Computed values

NaMnO2 (#13), (010) plane strained biaxially by -2.4%, remaining dimensions unchanged; PBEsol (remark: doubtful); electron effective mass m*: 2.11 mₑ
WCoNiSi6 (I4mm), at 6 GPa; PBEsol; mean atomic volume: 13.2 A^3/atom
Li2TaNbO6 (#83); LAK; calculated E_g^dir: 2.997 eV
GdSb (#139); SevenNet-l3i5 (machine-learned potential); mean atomic volume: 30.8 A^3/atom; vs measured: GdSb (Fm-3m): volume 30.04 Å³/atom (diffraction)
Ba2ZrTiO6 (#99), (001) plane strained biaxially by -3.6%, remaining dimensions unchanged; rigid-ion Morse (force field) (remark: doubtful); ΔE vs. the undeformed cell: 52.46 meV atom⁻¹; mean in-plane stress σ_∥ (positive = tensile): -18.79 GPa
LaTiNO2 (#51), 10 GPa; r2SCAN; calculated E_g^dir: 1.078 eV
Mn2SiO4 (Fd-3m); PET-OMat-S (machine-learned potential) (remark: not the ground state); isotropic shear modulus μ (Hill approximation): 76.07 GPa; E_VRH: 197.1 GPa; elastic modulus C11: 248.3 GPa; elastic modulus C12: 116.8 GPa; elastic modulus C44: 83.88 GPa; ν (Hill average): 0.295; vs measured: Mn2SiO4 (Pnma): Poisson's ratio 0.315 (300 K, isotropic aggregate average, from elastic constants); Mn2SiO4 (olivine, Pnma): shear modulus 54 GPa (single crystal, 298 K, isotropic average)
CaZrRh2In10 (#47); PBE; DOS within ~0.4 eV of E_F: 0.418 states/eV per atom
PtNi7 (#12); PBEsol; mean atomic volume: 11.1 A^3/atom
ZrMoN2 (#164); PET-OMAD-S (machine-learned potential) (remark: without LO-TO splitting); top zone-centre optical mode: 841 cm-1
CuCo3 (P4/mmm); PBEsol; formation energy from the elements: 0.10 eV atom⁻¹
MgZnO2 (#115), [100]–[001] shear strain: +1.5%; PBE; static ε_r: 7.7